DFT results

Formula & Space group & Case & expt. & Theory & Result \\
\hline
Na$_{3}$Cu$_{2}$H$_{6}$ & I4/mmm, No. 139 & - & - & DFT (r2SCAN) & net magnetization 0.00 μ_B/atom \\
Y2Co7 & R-3m & neutral Y vacancy, Y-rich & - & DFT (r2SCAN) & defect formation enthalpy ΔH$_{f}$ 1.72 eV \\
UPtAl & P$\bar{6}$2m, No. 189 & - & - & DFT (r2SCAN) & mass per unit volume 12.80 g/cc; ΔE vs. competing phases -87 meV per atom; crystal binding energy relative to isolated atoms 5.79 eV/atom; DOS at E$_{F}$ 0.57 per eV per atom \\
Sr3Cu2Sc2O5S2 & I4/mmm & - & band gap = 3.14 eV (undoped) & hybrid DFT (HSE06) & calculated smallest direct gap 3.11 eV \\
Zn3(AsO4)2 & P21/c & (011) surface & - & r2SCAN+rVV10 & surface formation energy 0.58 J/m^2 \\
(131) ScCu$_{4}$Al surface & Cmmm, No. 65 & - & - & DFT (r2SCAN) & E$_{vac}$ − E$_{F}$ 4.25 eV \\
LaNiAs2 & I-4m2 & - & - & DFT (r2SCAN) & calculated E$_{gap}$ 0.00 eV \\
(11$\bar{2}$0) RaSn$_{3}$O$_{4}$ surface & P$\bar{6}$2c, No. 190 & - & - & DFT (r2SCAN) & surface formation energy 0.43 J/m^2 \\
Hf$_{32}$BC$_{32}$ & P$\bar{4}$3m, No. 215 & ISPIN = 1 & - & DFT (r2SCAN) & mass per unit volume 12.59 g/cc; crystal binding energy relative to isolated atoms 8.00 eV/atom; DOS at E$_{F}$ 0.178 per eV per atom \\
(101) distrontium iridium tetroxide surface & Pbam, No. 55 & - & - & DFT (r2SCAN) & surface formation energy 0.98 J/m^2 \\
RbZr2Sb3O12 & R-3c & - & - & DFT (r2SCAN) & net magnetization 0.00 μ_B/atom \\
chalcopyrite silver indium ditelluride & - & - & volume = 33.02 Å³/atom (diffraction) & DFT (r2SCAN) & volume 34.1 Å³ per atom \\